Pt6TeSe5 [No. 155]
functional: PET-MAD-S 1.6 (machine-learned potential)
average volume per atom: 19.8 Å^3/atom

Y6Co3Pd2AuC3 [No. 12]
functional: r2SCAN
average volume per atom: 17.8 Å^3/atom

Ga2In2P3As [Cmm2]
functional: HSE06
average volume per atom: 23.5 Å^3/atom

PdTl2F6 [No. 164]
functional: LDA
average volume per atom: 14.3 Å^3/atom

CaRh2GaGe [No. 129]
functional: PBEsol
average volume per atom: 17.6 Å^3/atom

stishovite (SiO2)
functional: BKS (force field)
average volume per atom: 7.6 Å^3/atom
observed: volume 7.77 Å³/atom (300 K, diffraction)

HgZn4S2Se3 [No. 8]
functional: PBEsol
average volume per atom: 22.3 Å^3/atom

Sc4S3 [Cmmm]
functional: PBEsol
average volume per atom: 18.6 Å^3/atom

NbNi6In [P4/mmm]
functional: MACE-MPA-0 (machine-learned potential)
average volume per atom: 12.7 Å^3/atom

Cu2ZnGeSe4 [No. 42]
functional: r2SCAN
average volume per atom: 21.8 Å^3/atom
observed: Cu2ZnGeSe4 (I-42m): volume 21.73 Å³/atom (diffraction)

A15 V3Pt [Pm-3n]
functional: PBEsol
average volume per atom: 13.5 Å^3/atom
observed: volume 13.95 Å³/atom (diffraction)

CsInVCl6 [No. 149]
functional: MACE-MPA-0 (machine-learned potential)
remark: not the ground state
average volume per atom: 33.9 Å^3/atom

InGa2Al2N5 [No. 107]
functional: r2SCAN
average volume per atom: 9.8 Å^3/atom

SnGe3STeSe2 [Pm]
functional: AM05
average volume per atom: 24.4 Å^3/atom

BaMg2Ti2O7 [No. 35]
functional: HSE06
average volume per atom: 11.6 Å^3/atom

PtNi4Cu4 [No. 139]
functional: PET-OMat-S (machine-learned potential)
average volume per atom: 11.8 Å^3/atom